How well do first-principles methods describe Tl(NO3)3·3H2O (R-3)?

Volume
- calculated, r2SCAN+rVV10: 9.52 Å³/atom
- lab: 9.98 Å³/atom (diffraction)